First-principles data

V7Rh [#229]; LDA; D(E) averaged from about 0.2 eV below to about 0.2 eV above EF 1.118 states/eV per atom
Y4Al2O [#139]; HSE; calculated energy gap 0.0 eV
BaCaCu [#129]; HSE (remark: without LO-TO splitting); maximum zone-center phonon frequency (no LO-TO splitting) 167 cm^-1
Sr3Ca3GeO8 [C2/m], -3% biaxial strain in the (001) plane; PET-OMat-S+D3(BJ) (machine-learned potential); mean atomic volume 15 Å^3/atom
HfNi5 [#65], ε_biax = +1.5% in the (100) plane; rev-vdW-DF2 (remark: doubtful: the average over energy may be far from the value at the Fermi level itself, and can even change the other way); D(E) averaged from about 0.2 eV below to about 0.2 eV above EF 1.007 states/eV per atom
InGaAl2Sb4 [#111]; LDA (remark: without LO-TO splitting); maximum zone-center phonon frequency (no LO-TO splitting) 324 cm^-1
TaNbPt2Pd8 [C2/m]; LDA; D(E) averaged from about 0.4 eV below to about 0.4 eV above EF 0.673 states/eV per atom
RbGe [P-62m]; MACE-MPA-0 (machine-learned potential); mean atomic volume 47 Å^3/atom; vs experiment: RbGe (P-43n): volume 35.92 Å³/atom (296 K, diffraction)
NbRuCu4 [#216]; HSE; D(E) averaged from about 0.2 eV below to about 0.2 eV above EF 0.428 states/eV per atom
Be2ZnHgS4 [P-42m], +0.5% biaxial strain in the (001) plane; r²SCAN; E(ε) − E(0) 0.301 meV/atom; mean biaxial stress (tension positive) 0.524 GPa
Mg3BN3 [#176]; GGA-PBEsol; bulk modulus 137 GPa
LiC2O2 [#12], +2% equibiaxial strain in (010), other strain components zero; r²SCAN (remark: without LO-TO splitting); maximum zone-center phonon frequency (no LO-TO splitting) 1833 cm^-1
ordered Cd0.4Zn0.6O [#8]; r²SCAN0; calculated energy gap 2.6 eV; vs experiment: Cd0.4Zn0.6O (alloy, wurtzite, P63mc): optical gap 2.95 eV (direct, electrodeposited polycrystalline film, optical transmission)
V2Au [#2]; OFR2; D(E) averaged from about 0.4 eV below to about 0.4 eV above EF 1.019 states/eV per atom
ordered In0.5Ga0.5As [#65]; WC; enthalpy of mixing ΔH_mix from the P42/mnm end members InAs and GaAs 10.32 meV/atom
CrFe2Pd2 [#139], at 4.5 GPa; r²SCAN (remark: doubtful); a-axis lattice constant 2.687 Å; lattice parameter c 18.43 Å; crystal density 9.401 g/cm³; mean nearest-neighbor separation 2.606 Å; smallest first-neighbour distance of chromium 2.597 Å; distance from chromium to the furthest atom in its first coordination sphere 2.687 Å